We ran PBEsol on tetragonal silicon(IV) sulfide (space group I-42d) ((110)-plane biaxial strain: +1.6%, cell clamped out of plane) and found that its strain energy Es is 2.146 meV atom⁻¹ and its average in-plane normal stress (+ tensile, − compressive) is 1.062 GPa.

When Hf2SSe5Sn (space group P3m1) is calculated with rVV10, the lowest optical phonon frequency at Γ (imaginary shown as negative) is 17.23 cm-1.

When ordered Nb3Al0.5Ga0.5 (space group Pm-3) is calculated with r2SCAN, the ΔHf is -0.24 eV/atom.

When HfNa2O6Te (space group R-3) is calculated with PBEsol, the second-order elastic constant C13 is 84.72 GPa, the second-order elastic constant C33 is 236.2 GPa, the second-order elastic constant C44 is 63.74 GPa, the Poisson's ratio (Voigt–Reuss–Hill average) is 0.266, the polycrystalline P-wave velocity is 6.242 km/s and the vt (polycrystal) is 3.522 km/s.

We ran r2SCAN+rVV10 on AsO6PbPt (space group P312) and found that its ΔHf is -1.09 eV/atom.

We ran r2SCAN on As2BiNa3Sr3Zn3 (space group Imm2) and found that its average distance between As and its 8 nearest neighbours is 3.197 Å.

We ran HSE06 on Cl2Cs2F2Pb (space group I4/mmm) (remark: without LO-TO splitting) and found that its ω_max(Γ) is 178 cm-1.

We ran Vashishta (force field) on 8H-carborundum (space group P6_3mc) and found that its V/N is 10.3 Å³/atom. Experiment gives SiC (P63mc) a volume of 10.34 Å³/atom (8-layer polytype, diffraction).

When Co2GeS4 (space group I-42m) is calculated with r2SCAN0, the theoretical min. direct gap is 4.287 eV and the highest spin moment of any atom is 2.559 μ_B.

When NbO4Rb4 (space group C2/m) is calculated with r2SCAN, the D_calc is 3.964 g cm⁻³, the mean nearest-neighbor separation is 2.342 Å, the lattice parameter a is 10.02 Å, the cell length b is 6.623 Å, the length of lattice vector c is 6.639 Å and the β angle of the conventional unit cell is 108.5 °.

We ran BEEF-vdW on TiPtZnIn (space group F-43m) (on the lattice of TiNiZnIn) and found that its lowest optical phonon frequency at Γ (imaginary shown as negative) is 125.4 cm-1.

We ran PBEsol on TiIrCu2 (space group P4/nmm) (remark: without LO-TO splitting) and found that its ω_max(Γ) is 297 cm-1.

When Ag2BaF8 (space group I422) is calculated with PBEsol (remark: without LO-TO splitting), the ω_max(Γ) is 581 cm-1.

We ran PBEsol on HfN3VW (space group Imm2) and found that its ΔHf is -1.00 eV/atom.

We ran r2SCAN on lithium zinc chloride (Li2ZnCl4) (space group P-42m) (remark: doubtful: two programs disagree under PBEsol) and found that its highest Gamma-point phonon wavenumber of the calculated cell is 367.3 cm-1.

We ran HSE06 on LiNaO2Zn (space group P3m1) and found that its theoretical Eg is 3.45 eV.

We ran PBEsol on NScZr (space group P-6m2) and found that its lowest optical phonon frequency at Γ (imaginary shown as negative) is 44.86 cm-1, its phonon-limited in-plane resistivity ρab at 300 K is 28.38 μΩ-cm, its phonon resistivity ρph parallel to c at T = 300 K is 158.7 μΩ-cm, its λep is 0.286 and its average distance an electron travels between collisions at 300 K is 12.15 nm.

We ran rev-vdW-DF2 on LiNbOsPb (space group F-43m) and found that its bulk elastic modulus is 152 GPa.

When ReFeNi (space group P3m1) is calculated with PBEsol (remark: not the ground state), the lowest optical phonon frequency at Γ (imaginary shown as negative) is 97.77 cm-1.

We ran OFR2 on AuNb2 (space group P-1) and found that its density of states within about 0.4 eV of the Fermi energy is 0.905 states/eV per atom.

We ran r2SCAN on C2GeSi4Sn5 (space group Cm) (under biaxial strain of +1% in the (001) plane) (remark: without LO-TO splitting) and found that its ω_max(Γ) is 773 cm-1.

We ran HSE06 on Al3Ga5S14Sr2 (space group P1) and found that its highest Gamma-point phonon wavenumber of the calculated cell is 510.6 cm-1 and its enthalpy of mixing ΔH_mix from the C2/c end members SrGa4S7 and SrAl4S7 is 0.510 meV atom⁻¹.

When AlCu4Ti (space group F-43m) is calculated with r2SCAN, the V/N is 13.0 Å³/atom.

When C6Nb3Ta2Ti (space group P3m1) is calculated with v2-sregTM, the density of states within about 0.4 eV of the Fermi energy is 0.335 states/eV per atom.